{"compound": "SnGeO3", "space_group": "Cmcm", "method": "HSE06", "cell volume per atom [Å³ per atom]": 13.2}
{"compound": "Zr3TiO8", "space_group": "P-43m", "system": "at 5 GPa", "method": "rigid-ion Morse (force field)", "cell volume per atom [Å³ per atom]": 10.9}
{"compound": "RbKZnS", "space_group": "F-43m", "method": "HSE06", "cell volume per atom [Å³ per atom]": 31.2}
{"compound": "C26H12F2N2O4", "space_group": "P2_1/c", "experiment": "volume = 10.64 Å³/atom (295 K, diffraction)", "method": "r2SCAN+D3(BJ)", "cell volume per atom [Å³ per atom]": 10.1}
{"compound": "ZnWO4", "space_group": "P2/c", "system": "+2% biaxial strain in the (010) plane", "experiment": "unstrained ZnWO4 (P2/c): volume = 11.03 Å³/atom (diffraction)", "method": "PET-MAD-S 1.6+D3(BJ) (machine-learned potential)", "cell volume per atom [Å³ per atom]": 11.0}
{"compound": "Ca3In4Al2", "space_group": "C2/m", "method": "r2SCAN", "remark": "doubtful: this method may have relaxed the cell to another structure than the given one", "cell volume per atom [Å³ per atom]": 26.1}
{"compound": "Zr6CN4O", "space_group": "C2", "system": "biaxial ε∥ = +3%, (001) plane", "method": "PBEsol", "cell volume per atom [Å³ per atom]": 12.4}
{"compound": "ordered Cu4Sn0.5Ge0.5", "space_group": "P422", "system": "+0.5% strain applied along the [110] axis", "method": "PBEsol+SOC", "cell volume per atom [Å³ per atom]": 13.9}
{"compound": "In2Ga3P4Sb", "space_group": "R3m", "system": "-4.5% strain applied along the [11-20] axis", "method": "BEEF-vdW", "cell volume per atom [Å³ per atom]": 24.6}
{"compound": "quaternary Heusler MnRhCoSn", "method": "r2SCAN", "cell volume per atom [Å³ per atom]": 14.5}
{"compound": "Be2Hf", "space_group": "P6/mmm", "system": "+0.75% strain applied along the [11-20] axis", "method": "HSE06", "cell volume per atom [Å³ per atom]": 13.1}
{"compound": "TiAl2", "space_group": "Pmmn", "system": "biaxial ε∥ = -1.5%, (001) plane", "experiment": "unstrained TiAl2 (Cmmm): volume = 16.09 Å³/atom (diffraction)", "method": "PET-OMAD-S (machine-learned potential)", "cell volume per atom [Å³ per atom]": 15.9}
{"compound": "BaEr2PdO5", "space_group": "Immm", "method": "PBEsol", "cell volume per atom [Å³ per atom]": 14.0}
{"compound": "Zr2TiVS8", "space_group": "P-3m1", "method": "SevenNet-0+D3(BJ) (machine-learned potential)", "cell volume per atom [Å³ per atom]": 19.4}
{"compound": "Sc6O", "space_group": "P-31m", "system": "-3.6% biaxial strain in the (0001) plane", "method": "r2SCAN", "cell volume per atom [Å³ per atom]": 20.0}
{"compound": "CaAs", "space_group": "P-62m", "experiment": "volume = 26.39 Å³/atom (diffraction)", "method": "MACE-MPA-0 (machine-learned potential)", "cell volume per atom [Å³ per atom]": 26.5}